Computed values

NbW$_{2}$ (space group I4/mmm) was studied in SCAN, where its V/N equals 16.3 Å³/atom.
tetragonal rutile SnO$_{2}$ (pressure: 12 GPa) was studied in rev-vdW-DF2, where its V/N equals 11.9 Å³/atom. As measured, SnO2 (P42/mnm) at ambient pressure has a volume of 11.92 Å³/atom (diffraction).
AlB2-type VB2 (space group P6/mmm) was studied in DFT-r2SCAN, where its V/N equals 7.8 Å³/atom. In experiments on it, the volume is 7.82 Å³/atom (diffraction).
α-Sn (space group Fd-3m) was studied in GFN1-xTB (tight binding), where its V/N equals 34.4 Å³/atom. When it is measured, the volume is 34.19 Å³/atom (diffraction).
Within DFT-r2SCAN, antifluorite Na2Se (space group Fm-3m) is found to have a V/N of 26.0 Å³/atom. In the lab, it shows a volume of 26.31 Å³/atom (diffraction).
Within EAM (force field), CuAl$_{3}$ (space group I4/mmm) is found to have a V/N of 15.6 Å³/atom.
Within PET-OMat-S (machine-learned potential), NbRuGe$_{2}$ (space group I-4m2) is found to have a V/N of 15.9 Å³/atom.
Within DFT-r2SCAN, Ti$_{2}$Li (space group P6$_{3}$/mmc) (remark: doubtful: it relaxed to a cell whose proportions differ from the given one's by over 8%) is found to have a V/N of 16.9 Å³/atom.
TiSiC$_{2}$ (space group R3m) (biaxial ε$_{∥}$ = +1.5%, (0001) plane) was studied in MACE-MPA-0 (machine-learned potential), where its V/N equals 12.0 Å³/atom.
CsCl-type LuAu was studied in DFT-PBEsol, where its V/N equals 21.0 Å³/atom. As measured, it has a volume of 21.35 Å³/atom (diffraction).
Within DFT-r2SCAN, SrGaSnH (space group P3m1) (+3% uniaxial strain parallel to [0001]) is found to have a V/N of 22.6 Å³/atom. Experimentally, unstrained SrGaSnH (P3m1) has a volume of 22.59 Å³/atom (diffraction).
Within DFT (LDA), zinc-blende BP (space group F-43m) (+2.4% uniaxial strain along [001]) is found to have a V/N of 11.5 Å³/atom. Experimentally, unstrained BP (F-43m) has a volume of 11.68 Å³/atom (diffraction).
Within DFT-r2SCAN, gray antimony (Sb) (biaxial ε$_{∥}$ = -2.25%, (10-10) plane) is found to have a V/N of 30.7 Å³/atom. In experiments on unstrained Sb (R-3m), the volume is 29.99 Å³/atom (78 K, diffraction).
Within PET-OMat-S (machine-learned potential), BaHgO2 (space group R-3m) is found to have a V/N of 25.1 Å³/atom. As measured, BaHgO2 (P6322) has a volume of 20.59 Å³/atom (diffraction).
Within DFT-r2SCAN, cubic NbC (pressure: 10 GPa) is found to have a V/N of 10.9 Å³/atom. In experiments on NbC (Fm-3m) at ambient pressure, the volume is 11.16 Å³/atom (diffraction).
Within DFT-PBE, PbSnTe2 (space group R-3m) is found to have a V/N of 34.2 Å³/atom.